Calculated properties

1T-PtSe2 [P-3m1], +2% biaxial strain in the (0001) plane
functional: PBE+D3(BJ)
lowest optical phonon at the zone centre (negative if imaginary): 153.6 cm⁻¹

monoclinic HfV2TiO8 [Pm], at 8 gigapascals
functional: DFT-HSE06
net magnetic moment: 0.17 μB per atom

ilmenite-type manganese metagermanate [R-3], uniaxially strained by -3.6% along [0001], zero transverse strain
functional: DFT-r2SCAN
largest spin moment on one atom: 4.493 μB
uniaxial stress, positive in tension: -10.16 GPa
experiment: MnGeO3 (R-3): ordered moment = 4.6 μB (for Mn, at 4.2 K, by neutron diffraction, on a powder)

zinc-blende cadmium telluride, +1.2% uniaxial deformation along [110]
functional: PBE0
calculated smallest direct gap: 1.921 eV
experiment: unstrained CdTe (zinc blende, F-43m): band gap = 1.5 eV